First-principles data

η-uranium(VI) oxide, shear strain of +5.4% between the [100] and [010] directions by DFT-PBEsol → calculated direct band gap 1.991 eV [experiment: unstrained UO3 (P21): band gap = 2.17 eV (experimental value quoted from Idriss)]
HgGeSe in No. 31, (001)-plane biaxial strain: +3.6% by DFT (r2SCAN) (remark: doubtful: it relaxed to a cell whose proportions differ from the given one's by over 8%) → calculated direct band gap 1.256 eV
YLaNa2S4 in No. 10 by TPSSh → calculated direct band gap 3.146 eV
AuCdF5 in No. 2 by CAM-B3LYP → calculated direct band gap 7.864 eV
CH3Br in Cmc21 by rVV10 → calculated direct band gap 4.316 eV
ilmenite-type zinc metastannate in No. 148, -1% axial strain in the [0001] direction by hybrid DFT (HSE06) → calculated direct band gap 3.468 eV, hole effective mass mh* harmonically averaged over directions 2.850 m_0, E_strained − E_unstrained 0.769 meV per atom, stress along the uniaxial loading direction (positive for tension) -1.872 GPa [experiment: unstrained ZnSnO3 (R-3): band gap = 3.7 eV (powder, optical absorption)]
AuK5O2Se in No. 123 by hybrid DFT (HSE06) → calculated direct band gap 2.753 eV
Ca3As2 (calcium arsenide) in No. 194 by DSH → calculated direct band gap 2.536 eV, median optical transition energy 5.123 eV
VPO5 (vanadyl phosphate) in No. 129 by HSE06+D3 → calculated direct band gap 3.390 eV, median optical transition energy 8.672 eV
Rb2KNb3O9 in P3m1 by DFT-PBEsol → calculated direct band gap 2.512 eV
CsPF4 in No. 5 by DD-r²SCANH → calculated direct band gap 8.896 eV
ordered Cu2Zn0.5Cd0.5GeSSe3 in No. 8 by hybrid DFT (HSE06) → calculated direct band gap 1.080 eV
defect chalcopyrite Al2CdTe4 by DFT-PBEsol → calculated direct band gap 1.675 eV
HfTiS2Se2 in P2/m by r²SCAN+D3(BJ) → calculated direct band gap 0.402 eV
AuIrS4 in No. 10, +2.25% (001) biaxial strain, out-of-plane dimension fixed by TPSS → calculated direct band gap 0.963 eV
ZnSiP2 in Pna21, +1.5% uniaxial strain along [100], other dimensions held by r²SCANh → calculated direct band gap 2.471 eV, median optical transition energy 5.394 eV [experiment: unstrained ZnSiP2 (I-42d): smallest direct gap = 3.03 eV (80 K, thermoreflection)]
C6Cl4S4 in No. 14 by DD-r²SCANH → calculated direct band gap 3.189 eV
C4Cl3CoO4Si in No. 146 by TASK → calculated direct band gap 4.578 eV
C16H10HgN4S4 in No. 5, (001)-plane biaxial strain: -0.8% by rVV10 → calculated direct band gap 2.084 eV
C2H6Zn in No. 14, using the C2H6Cd cell parameters by DD-RSH-CAM → calculated direct band gap 7.436 eV
Al4CO4 (aluminum tetraoxycarbide) in No. 36, +0.5% axial strain in the [001] direction by HSE06@PBE → calculated direct band gap 5.269 eV
NaCaLaBr6 in P3, on the lattice of NaSrLaBr6 by DFT (r2SCAN) → calculated direct band gap 3.622 eV
r-BN in R3m, at 6 GPa by hybrid DFT (HSE06) → calculated direct band gap 6.187 eV [experiment: BN (hexagonal (layered), P63/mmc): smallest direct gap = 6.42 eV (film, 300 K, photocurrent excitation spectroscopy)]
BeSe in P-3m1, on the lattice of BeS by HSE06+D3 → calculated direct band gap 4.831 eV, hole effective mass mh* harmonically averaged over directions 0.414 m_0 [experiment: unstrained BeSe (zincblende, F-43m): smallest direct gap = 5.5 eV (direct gap at zone centre)]